## Sc₃Si₂ (scandium silicide) (P4/mbm, tetragonal)
BEEF-vdW results
volume: 19.2 Å³ per atom

## ordered Mg₀.₅Cd₀.₅GeP₁.₅As₀.₅ (P1, triclinic), uniaxial strain ε = +4.5% along [010]
PET-OMAD-S (machine-learned potential) results
volume: 22.9 Å³ per atom

## CaTa₂O₆ (calcium tantalum oxide) (Imm2, orthorhombic)
r2SCAN results
volume: 13.0 Å³ per atom
measured: CaTa2O6 (Pnma): volume = 12.41 Å³/atom (diffraction)

## Sb₂SSeTe (P2₁/m, monoclinic), (010) plane strained biaxially by +1%
rVV10 results
volume: 30.3 Å³ per atom

## omega-phase Ti, uniaxial strain ε = -1.5% along [0001]
HSE06 results
volume: 16.7 Å³ per atom
measured: unstrained Ti (P63/mmc): volume = 17.64 Å³/atom (diffraction)

## HgBe₅S₃Se₃ (P3m1, trigonal)
PBEsol results
volume: 17.1 Å³ per atom

## ordered ZnSe₀.₈Te₀.₂ (I4̄m2, tetragonal), (100) plane strained biaxially by +2%
PET-OMAD-S+D3(BJ) (machine-learned potential) results
volume: 23.3 Å³ per atom

## CaMg₅Se₆ (calcium magnesium selenide) (C2/m, monoclinic)
r²SCAN+rVV10 results
volume: 21.2 Å³ per atom

## Ga₂Te₅ (gallium telluride) (I4/m, tetragonal), uniaxial strain ε = +1.5% along [100]
HSE12 results
volume: 33.0 Å³ per atom

## K₂NaInF₆ (potassium sodium indium fluoride) (I4/m, tetragonal)
HSE06 results
volume: 15.9 Å³ per atom

## ordered Mg₀.₂₅Zn₀.₇₅Te (Pm, monoclinic)
MACE-MPA-0 (machine-learned potential) results
volume: 31.1 Å³ per atom

## SrCa2LaNi (P4/mmm)
PBEsol results
volume: 34.7 Å³ per atom